DFT results

## h-BN (P6_3/mmc, hexagonal), at 1 GPa
DFT (LDA) results
volume per atom: 8.5 Å³/atom
experiment: BN (P63/mmc) at ambient pressure: volume 9.04 Å³/atom (diffraction)

## MgO2Sn (P4mm, tetragonal)
DFT (LDA) results
volume per atom: 15.2 Å³/atom

## LiRh (P-6m2, hexagonal)
PBE+rVV10L results
volume per atom: 13.2 Å³/atom

## BaSrTi2O6 (I4mm), +2.4% biaxial strain in the (001) plane
DFT-r2SCAN results
volume per atom: 12.8 Å³/atom

## AlAsIn2Sb2 (P3m1, trigonal), at 2 GPa
DFT-PBEsol results
volume per atom: 29.5 Å³/atom

## Hf3NbO8 (P-4m2)
MACE-MPA-0 (machine-learned potential) results
volume per atom: 11.2 Å³/atom

## AlB3N4 (Imm2), at 3 GPa
r²SCAN+D3(BJ) results
volume per atom: 9.6 Å³/atom

## CdSe2Zn (P3m1, trigonal)
vdW-DF-cx results
volume per atom: 26.0 Å³/atom

## AlGa (R-3m, rhombohedral), -1.5% isotropic strain within the (10-10) plane
MACE-MPA-0 (machine-learned potential) results
volume per atom: 17.1 Å³/atom

## CSiO4 (Cmmm)
MACE-MPA-0 (machine-learned potential) results
remark: doubtful: it relaxed to a cell whose proportions differ from the given one's by over 8%
volume per atom: 9.2 Å³/atom

## A15 SbV3 (Pm-3n, cubic)
PET-OMAD-S (machine-learned potential) results
volume per atom: 14.4 Å³/atom
experiment: volume 14.71 Å³/atom (diffraction)

## Cd4HgSe5 (P3m1, trigonal), +2.4% isotropic strain within the (0001) plane
DFT-PBEsol results
volume per atom: 29.2 Å³/atom

## Ge3HfNi6Si3 (P-6m2, hexagonal), -2.25% isotropic strain within the (0001) plane
PET-MAD-S 1.6 (machine-learned potential) results
volume per atom: 12.2 Å³/atom

## CNi2S2Te (P2_1, monoclinic), -1% isotropic strain within the (001) plane
PET-OMat-S (machine-learned potential) results
volume per atom: 15.5 Å³/atom

## Nb3S8Sn (Imm2, orthorhombic)
rev-vdW-DF2 results
volume per atom: 20.4 Å³/atom

## RhCoAs (Pnma)
MACE-MPA-0 (machine-learned potential) results
volume per atom: 13.2 Å³/atom
experiment: volume 12.99 Å³/atom (diffraction)

## GaAl2PAs2 (P3m1), -0.75% uniaxial strain along [0001]
PET-MAD-S 1.6 (machine-learned potential) results
volume per atom: 21.9 Å³/atom

## AsIMg2 (R3m, rhombohedral), -1.5% isotropic strain within the (0001) plane
PBE+D3(BJ) results
volume per atom: 30.1 Å³/atom

## ZnMn2Te4 (Fd-3m), -1.5% biaxial strain in the (111) plane
DFT-PBE results
volume per atom: 26.6 Å³/atom

## Au3Cu (Pm-3m)
DFT-PBE results
volume per atom: 16.5 Å³/atom
experiment: volume 15.76 Å³/atom (diffraction)

## Pb2SnTiO6 (P4/mmm)
PET-MAD-S 1.6+D3(BJ) (machine-learned potential) results
volume per atom: 12.8 Å³/atom

## Al12Ta (Im-3, cubic)
MACE-MPA-0 (machine-learned potential) results
volume per atom: 16.8 Å³/atom

## WO3 (Pm-3m)
DFT-PBE results
volume per atom: 14.1 Å³/atom
experiment: WO3 (P21/c): volume 13.24 Å³/atom (diffraction)

## NbOCl3 (P42/mnm)
PET-OMAD-S+D3(BJ) (machine-learned potential) results
volume per atom: 21.5 Å³/atom
experiment: volume 23.40 Å³/atom (diffraction)